Calculated properties

BeZnSn2As4 (space group I-4) / HSE06 / computed Eg^dir 1.164 eV
lanthanum tungsten nitride (space group P2_1/m) / HSE06 / computed Eg^dir 2.775 eV; vs expt.: LaWN3 (R3c): smallest direct gap = 2.2 eV (powder)
CaO4Br2 (space group Ccce) / PBEsol+D3(BJ) (remark: doubtful: it relaxed to a cell whose proportions differ from the given one's by over 8%) / computed Eg^dir 1.259 eV
scandium bismuth oxide ScBiO3 (space group R-3), at p = 2 GPa / LDA / computed Eg^dir 2.289 eV
Ba3Sb2O8 (space group R-3m), +2.4% biaxial strain in the (0001) plane, other dimensions held / PBEsol / computed Eg^dir 2.779 eV
delafossite cuprous aluminate (space group R-3m), +0.5% (10-10) biaxial strain / HSE06 / computed Eg^dir 4.011 eV
magnesium metastannate (space group C2/m) / GW (G0W0@r2SCAN) / computed Eg^dir 4.563 eV
palladium platinum silver sulfide Pd3PtAg2S6 (space group P-3m1), at p = 4 GPa / B1WC / computed Eg^dir 1.193 eV
RaPbTeO6 (space group P312) / HSE06 / computed Eg^dir 3.235 eV
AlGa2P2Sb (space group Cm), biaxially strained by +2% in the (100) plane, cell otherwise fixed / PBEsol / computed Eg^dir 0.820 eV
B1 magnesium selenide, under uniaxial strain of -2% in the [111] direction / HSE06 / computed Eg^dir 3.510 eV / E(ε) − E(0) 2.970 meV/atom / longitudinal stress in uniaxial tension (+) or compression (−) -2.288 GPa; vs expt.: unstrained MgSe (zinc blende, F-43m): band gap = 4.05 eV (300 K)
SnSi5C6 (space group P3m1) / evGW0@PBEsol / computed Eg^dir 3.386 eV
calcium fluoride (space group P4_2/mnm) / MS-PBEl / computed Eg^dir 7.375 eV; vs expt.: CaF2 (Fm-3m): smallest direct gap = 12.1 eV (far-UV reflectance)
calcium silver chloride CaAgCl3 (space group P-31m) / HSE06 / computed Eg^dir 4.854 eV
AlSiTe (space group R-3m) / HSE06 / computed Eg^dir 1.927 eV
Ca2MoO5 (space group C2), at 3 GPa / HSE06 / computed Eg^dir 4.638 eV